At the r2SCAN+rVV10 level, HgBe₄Te₅ (#119) shows a modulus of elasticity in shear of 32 GPa and an elastic modulus (E) of 82 GPa. At the r2SCAN level, LiSrScN₂ (#14) shows a modulus of elasticity in shear of 48 GPa and an elastic modulus (E) of 120 GPa. According to r2SCAN, ZnGaPS (#25) has a modulus of elasticity in shear of 45 GPa and an elastic modulus (E) of 115 GPa. At the r2SCAN level, Hf₂Si₂AsTe (#51) shows a modulus of elasticity in shear of 70 GPa and an elastic modulus (E) of 173 GPa. At the r2SCAN level, Re2B3 (P-3m1) shows a modulus of elasticity in shear of 276 GPa and an elastic modulus (E) of 658 GPa. According to r2SCAN, Pt₂Al₂Si (#164) has a modulus of elasticity in shear of 55 GPa and an elastic modulus (E) of 149 GPa. According to r2SCAN+D4, Ta₅SeS₂ (#129) has a modulus of elasticity in shear of 47 GPa and an elastic modulus (E) of 117 GPa. According to r2SCAN, Fe2AlB2 (Cmmm) has a modulus of elasticity in shear of 157 GPa and an elastic modulus (E) of 383 GPa. In the lab, it shows a shear modulus of 107.7 GPa (298 K, mechanical resonance) and a Young's modulus of 264.5 GPa (298 K, mechanical resonance).